Calculated properties

Formula & Space group & System & Theory & Remark & Result & measured \\
\hline
Cr2AlAs & P21 & +3% biaxial strain in the (100) plane, other dimensions held & PBEsol & doubtful & near-Fermi-level density of states (DOS, window half-width ≈ 0.2 eV) 0.839 states/eV per atom; near-EF spin polarization 12.46 %; largest local magnetic moment (spin contribution) 1.665 Bohr magnetons; strain energy 22.92 meV atom⁻¹; avg. in-plane stress (+ = tension) 8.768 GPa & - \\
Pb2SSe & R-3m & - & PBE & - & calculated electronic band gap 0.45 eV & PbS0.5Se0.5 (alloy, Fm-3m): band gap = 0.33 eV (300 K) \\
calcite-type vanadium(III) borate & R-3c, #167 & - & PBE & - & total magnetic moment per atom 0.40 μ_B/atom & saturation moment per atom = 0.362 μB (single crystal, static magnetisation) \\
LiNbO3 & C2/m & - & PBE & - & relative total energy (R3c phase taken as zero) 39.50 meV atom⁻¹ & - \\
rhombohedral AgPb4Se4S4 & R3m, #160 & - & RPBE & - & near-Fermi-level density of states (DOS, window half-width ≈ 0.4 eV) 0.584 states/eV per atom & - \\
orthorhombic Li2NiAs2 & Cmcm, #63 & - & PBE & - & near-Fermi-level density of states (DOS, window half-width ≈ 0.2 eV) 0.257 states/eV per atom & - \\
rhombohedral BaHfC2 & R3m, #160 & - & PBEsol & - & mean carrier speed at the Fermi energy 1.999 10⁵ m/s & - \\
tetragonal lead(II) titanate & P4mm, #99 & +4.5% uniaxial strain along [110] & PBEsol & - & atomic volume 12.6 Å3/atom & unstrained PbTiO3 (P4mm): volume = 12.63 Å³/atom (diffraction) \\
Mn3Co6Ga2Sn & P-3m1 & - & PBEsol & doubtful: the average over energy may be far from the value at the Fermi level itself, and can even change the other way & near-EF spin polarization 55.42 % & - \\
YGaAlN3 & Imm2 & - & PET-OMat-S (machine-learned potential) & without LO-TO splitting & ω_max(Γ) 608 cm^-1 & - \\
monoclinic LaGaAl2Sb4 & Cm, #8 & on the lattice of InGaAl2Sb4 & PBEsol & doubtful: the gap is so narrow that the bands may be crossed or inverted & calculated minimum direct band gap 0.520 eV & - \\
HfZr2TiSe8 & Amm2 & - & SevenNet-l3i5 (machine-learned potential) & - & atomic volume 27.2 Å3/atom & - \\
orthorhombic BeIBr & Ima2, #46 & -2.4% biaxial strain in the (001) plane & r2SCAN+D3(BJ) & - & maximum distance from I to its first-shell neighbors 2.408 Å; lattice strain perpendicular to the (001) planes 2.126 % & - \\
In3GaS4 & - & sheet, -1% biaxial strain in its plane & HSE03 & - & calculated electronic band gap 2.81 eV & - \\
orthorhombic HfNb2TiO8 & Cmm2, #35 & +3% biaxial strain in the (010) plane & MACE-MPA-0 (machine-learned potential) & - & atomic volume 12.6 Å3/atom & - \\
orthorhombic MnFe2CoNi8 & Pmm2, #25 & +0.8% biaxial strain in the (010) plane & MEAM (force field) & - & atomic volume 11.3 Å3/atom & - \\